SnGeSi7C3 (Cm) was studied in DFT (PBEsol), where its V/N equals 15.4 Å3/atom.
CuWS4 (P2/c) (at 6 GPa) was studied in HISS+SOC, where its V/N equals 17.2 Å3/atom.
Within SevenNet-l3i5 (machine-learned potential), Nb2WMo6 (C2/m) is found to have a V/N of 16.4 Å3/atom.
tetragonal In5Pd (P4/mmm, tetragonal) (+0.75% strain applied along the [110] axis) was studied in PET-OMat-S (machine-learned potential), where its V/N equals 27.0 Å3/atom.
orthorhombic F6NO2Pt (Cmmm, orthorhombic) (at 4 GPa) was studied in rev-vdW-DF2, where its V/N equals 11.5 Å3/atom.
hexagonal BNi4Y (P6/mmm, hexagonal) (at 5 GPa) was studied in DFT (PBEsol), where its V/N equals 11.7 Å3/atom.
Within r2SCAN+rVV10, Pb3Sb2O8 (C2/m) is found to have a V/N of 16.0 Å3/atom.
monoclinic Al6AsGa2N4Sb3 (Cm, monoclinic) (+1.5% strain applied along the [010] axis) was studied in DFT (r2SCAN), where its V/N equals 18.5 Å3/atom.
Within DFT (PBEsol), hexagonal AlCu (P-6m2, hexagonal) is found to have a V/N of 15.4 Å3/atom. When AlCu (C2/m) is measured, the volume is 14.03 Å³/atom (diffraction).
Within DFT (r2SCAN), orthorhombic FeK2Se2 (Ibam, orthorhombic) is found to have a V/N of 29.0 Å3/atom.
Within r2SCAN+D3(BJ), hexagonal ordered TaW0.5Mo0.5Se4 (P-6m2, hexagonal) (-1.6% strain applied along the [11-20] axis) is found to have a V/N of 21.1 Å3/atom.
Within PET-OMat-S (machine-learned potential), rhombohedral Ba3NiO4 (R-3c, rhombohedral) is found to have a V/N of 19.2 Å3/atom.
tetragonal O6Ta2V (P4_2/mnm, tetragonal) was studied in hybrid DFT (HSE06) (remark: not the ground state), where its V/N equals 11.6 Å3/atom. In the lab, it shows a volume of 11.05 Å³/atom (diffraction).
Within DFT (r2SCAN), rhombohedral Cl6GaRu (R-3, rhombohedral) ((0001) plane strained biaxially by -1.5%) is found to have a V/N of 20.4 Å3/atom.
orthorhombic Co3Cr5 (Cmmm, orthorhombic) was studied in MACE-MPA-0 (machine-learned potential), where its V/N equals 11.1 Å3/atom.
tetragonal ordered Mg2Sc3Hf0.5Zr0.5 (I4/mmm, tetragonal) was studied in HISS, where its V/N equals 23.8 Å3/atom.
Mo (Im-3m) (-1.2% uniaxial strain along [001]) was studied in PET-MAD-S 1.6 (machine-learned potential), where its V/N equals 15.7 Å3/atom. When unstrained Mo (Im-3m) is measured, the volume is 15.57 Å³/atom (diffraction).
tetragonal Pd3Sc2Y (P4/mmm, tetragonal) ((001) plane strained biaxially by +0.8%) was studied in DFT (PBEsol), where its V/N equals 18.7 Å3/atom.
Within rev-vdW-DF2, monoclinic PtSe3TeV (C2/m, monoclinic) is found to have a V/N of 22.2 Å3/atom.
triclinic C12H4I4Se2S4 (P-1, triclinic) was studied in r2SCAN+D3(BJ), where its V/N equals 17.7 Å3/atom.
Within DFT (r2SCAN), rhombohedral AlCo4Hf3 (R-3m, rhombohedral) is found to have a V/N of 14.8 Å3/atom.
monoclinic Au3Co3In2 (Pm, monoclinic) was studied in DFT (r2SCAN), where its V/N equals 16.2 Å3/atom.
Lu2VNiO6 (R-3) was studied in DFT (r2SCAN), where its V/N equals 10.9 Å3/atom.
Within rVV10, NiTa2H12 (P-1) is found to have a V/N of 6.5 Å3/atom.
Within DFT (r2SCAN), Cd3Mg2Se4Te (Imm2) is found to have a V/N of 28.9 Å3/atom.
Within r2SCAN+D3(BJ), rhombohedral In2ScSe4 (R-3m, rhombohedral) is found to have a V/N of 27.4 Å3/atom.
monoclinic indium niobate (Cc, monoclinic) was studied in DFT (PBEsol), where its V/N equals 12.2 Å3/atom. Experimentally, InNbO4 (P2/c) has a volume of 11.96 Å³/atom (diffraction).
Within TM, orthorhombic AlAs6Ga3In2 (C222, orthorhombic) ((001) plane strained biaxially by +3%) is found to have a V/N of 24.9 Å3/atom.
Within hybrid DFT (HSE06), trigonal Ag4Au3Bi3Cu2 (P3m1, trigonal) is found to have a V/N of 20.8 Å3/atom.
tetragonal Ge2Mn (P4/mmm, tetragonal) (antiferromagnetic order between adjacent (110) planes) was studied in DFT (r2SCAN), where its V/N equals 16.3 Å3/atom.
Within MACE-MPA-0 (machine-learned potential), rhombohedral AlHf2N (R-3m, rhombohedral) is found to have a V/N of 15.7 Å3/atom.
tetragonal Br6K2Pb (I4/m, tetragonal) was studied in DFT (LDA), where its V/N equals 30.0 Å3/atom.